Calculations on ZrCaGeO$_{5}$ (C2/c) (+0.8% biaxial strain in the (001) plane) with r2SCAN meta-GGA yield a cell parameter a of 6.896 Å, a unit-cell parameter b of 9.221 Å, a unit-cell parameter c of 7.441 Å, a density of 4.354 g/cm³, an average nearest-neighbor distance of 1.885 Å and a smallest first-neighbour distance of germanium of 1.755 Å.
With r²SCAN-L, we obtain for Sn$_{2}$YCa (P4/mmm) a formation energy from the elements of -0.6 eV per atom.
With PET-OMAD-S (machine-learned potential), we obtain for Sr2PdTeO6 (C2/m) an atomic volume of 14 Å3/atom.
Calculations on SnSrBr$_{6}$ (Fm$\bar{3}$m) with DFT-LDA (remark: doubtful) yield a directional harmonic mean hole mass ⟨1/m$_{h}$*⟩⁻¹ of 1.459 m0.
With DFT-LDA, we obtain for Cu5ZnAl2 (Cmmm) (remark: doubtful: it includes the strain energy of another functional's geometry) a formation energy from the elements of -0.2 eV per atom.
Calculations on Si5C3 (I-42m) (+3% uniaxial strain along [001]) with DFT (PBEsol) yield a strain energy E$_{s}$ of 7.712 meV/atom and a tension-positive uniaxial stress of 6.929 GPa.
Calculations on MoTi$_{2}$Ta$_{2}$P$_{5}$ (P$\bar{6}$m2) with DFT (PBEsol) yield a shear sound speed (polycrystalline) of 3.746 km s⁻¹ and a θ$_{D}$ from the mean sound velocity of 501.6 K.
With PET-OMAD-S (machine-learned potential), we obtain for HgCd$_{3}$SeTe$_{3}$ (R3m) a Voigt–Reuss–Hill shear modulus of 13.65 GPa, a VRH-averaged elastic modulus E of 36.95 GPa, an elastic stiffness constant C$_{11}$ of 64.36 GPa, an elastic stiffness constant C$_{12}$ of 32.55 GPa, an elastic stiffness constant C$_{13}$ of 28.63 GPa and an elastic stiffness constant C$_{33}$ of 69.97 GPa.
With r2SCAN meta-GGA, we obtain for CsAgAsCl6 (C2) (remark: without LO-TO splitting) a top zone-centre optical mode of 301 cm-1.
Calculations on BiNi$_{6}$V (P4/mmm) (-2% biaxial strain in the (001) plane) with DFT (PBEsol) (remark: without LO-TO splitting) yield a top zone-centre optical mode of 293 cm-1.
With HSE06 hybrid DFT, we obtain for PbPd$_{5}$ (R32) an elastic stiffness constant C$_{33}$ of 239.9 GPa, an elastic stiffness constant C$_{44}$ of 30.54 GPa, a Poisson's ratio (Voigt–Reuss–Hill average) of 0.383, a polycrystalline longitudinal elastic wave velocity v$_{l}$ of 4.005 km s⁻¹, a shear sound speed (polycrystalline) of 1.745 km s⁻¹ and a θ$_{D}$ from the mean sound velocity of 232.2 K.
Calculations on LaH$_{2}$I (R$\bar{3}$m) with PET-OMAD-S+D3(BJ) (machine-learned potential) (remark: without LO-TO splitting) yield a top zone-centre optical mode of 1001 cm-1.
Calculations on Ag3BiTe4 (C2/m) with r2SCAN meta-GGA yield a cell parameter a of 11.79 Å, a unit-cell parameter b of 8.538 Å, a unit-cell parameter c of 4.438 Å, a density of 7.758 g/cm³, an average nearest-neighbor distance of 2.863 Å and an angle β between the conventional lattice vectors a and c of 90.04 °.
With HSE06 hybrid DFT, we obtain for CsNa2Bi (Pmmn) a formation energy from the elements of -0.5 eV per atom.
With rVV10, we obtain for BiSI (P3m1) (remark: without LO-TO splitting) a top zone-centre optical mode of 226 cm-1. Measurements on BiSI (Pnma) find a highest zone-centre phonon of 284 cm⁻¹ (film, Raman).
Calculations on ScCeSi (I4/mmm) (-3% biaxial strain in the (001) plane) with HSE06 hybrid DFT yield a magnetization M of 0.6 μB/atom.